DFT results

According to PBE0, tetragonal Hg3SeTe2 (I-4m2) has a computed largest Eg near the Fermi energy of 0.985 eV and a computed energy separation between the highest filled and lowest empty states of 0.985 eV.

At the PBEsol level, the (0001) surface of Ti3Pb (P63/mmc) (7.1 Å film) shows a surface energy γ of 1.67 J/m^2.

According to PBEsol, a P dopant on an O site (PO) in tetragonal cuprous oxide (Cu2O) (P4_2/nnm) (+0.8% biaxial strain in the (001) plane, 1/8 doping) has a unit-cell edge length a of 4.283 angstrom, a c-axis length of 4.372 angstrom, a mean distance between the dopant and its 4 nearest neighbours of 2.127 angstrom and a ΔV/V (per-atom volumes) of 5.554 %.

According to PBE, tetragonal Nb3NiZn (I4mm) has a unit-cell edge length a of 3.292 angstrom, a c-axis length of 14.74 angstrom, a D_calc of 8.373 g/cm3, a mean distance to the closest neighbouring atom of 2.720 angstrom and a minimum nearest-neighbour distance of 2.657 angstrom.

At the LDA+SOC level, trigonal PtSeTe (P3m1) shows a DOS within ~0.4 eV of EF of 0.339 states/eV per atom.

At the SevenNet-0 (machine-learned potential) level, a (110)-oriented zincblende indium bismuthide surface (slab thickness = 7.3 Å) shows a surface energy γ of 0.27 J/m^2.

According to PBE, a (010)-oriented monoclinic TaVH surface (Cm) (slab thickness = 4.8 Å) has a DOS within ~0.2 eV of EF of 1.002 states/eV per atom.

At the r²SCAN+D3(BJ) level, Bi2TeSe (P3m1) (remark: doubtful: it includes the strain energy of another functional's geometry) shows a formation energy of -0.28 eV per atom.

At the PBEsol level, a (001)-oriented MnP-type chromium phosphide surface (Pnma) (slab thickness = 5.9 Å) (remark: doubtful) shows a DOS within ~0.2 eV of EF of 1.275 states/eV per atom.

According to LDA, a (11-20)-oriented trigonal InAl2P2As surface (P3m1) (slab thickness = 4.0 Å) has a VBM depth below vacuum of 6.05 eV.

At the SevenNet-l3i5+D3(BJ) (machine-learned potential) level, monoclinic ordered W0.75Mo0.25S1.5Se0.5 (Cm) shows a lowest q = 0 optical phonon frequency ν_opt (minus sign if imaginary) of 55.97 cm^-1.

At the r²SCAN level, a neutral Li interstitial defect (Li_i) in cubic ZrPtSi (F-43m) (cell size N_atoms = 24) (remark: doubtful) shows a total spin moment per cell of 0.255 Bohr magnetons and a largest atomic spin magnetic moment of 0.013 Bohr magnetons.

When WS2 (R3m) is measured, the ionisation energy is 5.74 eV (film, 1 layer). At the PW91 level, an atomically thin sheet of tungstenite (tungsten disulfide) (P6_3/mmc) (number of layers: 5) shows a VBM depth below vacuum of 5.23 eV.

At the SevenNet-0+D3(BJ) (machine-learned potential) level, rhombohedral Sc3AlO6 (R3) shows a K0 of 189 GPa.

At the PBE level, rhombohedral Ga4C (R-3m) shows a formation energy of 0.28 eV per atom.

According to LDA, monoclinic SnPb2HgSeTe3 (Pm) has a formation energy of -0.33 eV per atom.

At the PBE level, a (11-20)-oriented hexagonal CoPd surface (P-6m2) (slab thickness = 7.9 Å) shows a DOS within ~0.2 eV of EF of 1.174 states/eV per atom, a spin polarization around the Fermi energy of -79.75 % and a largest atomic spin magnetic moment of 2.038 Bohr magnetons.

At the LDA level, hexagonal Pt6GeGa2 (P-6) (remark: doubtful: it includes the strain energy of another functional's geometry) shows a formation energy of -0.41 eV per atom.

At the PBE level, a (11-20)-oriented rhombohedral ordered Ga0.5Al1.5O3 surface (R-3) (slab thickness = 9.7 Å) shows an electron affinity χ of 4.19 eV.

According to HSE06, a (100)-oriented tetragonal ordered In0.8Ga0.2Sb surface (I-4m2) (slab thickness = 9.3 Å) has an electron affinity χ of 3.69 eV.

According to SevenNet-l3i5+D3(BJ) (machine-learned potential), the (10-11) facet of rhombohedral potassium metaantimonate (KSbO3) (R-3) (slab thickness = 13.6 Å) has a surface energy γ of 0.91 J/m^2.

In the lab, GeO2 (P42/mnm) shows a band gap of 4.6 eV (rutile, single crystal, spectroscopic ellipsometry). According to LDA, rutile GeO2 (P42/mnm) has a computed largest Eg near the Fermi energy of 1.278 eV and a computed energy separation between the highest filled and lowest empty states of 1.278 eV.

According to PBE, a (11-20)-oriented trigonal ordered Mg0.5Cd0.25Zn0.25O surface (P3m1) (slab thickness = 5.1 Å) has a computed minimum direct energy gap of 1.622 eV.

At the PET-OMat-S (machine-learned potential) level, rhombohedral Hf2Zr2CN3 (R3m) shows a lowest q = 0 optical phonon frequency ν_opt (minus sign if imaginary) of 87.32 cm^-1.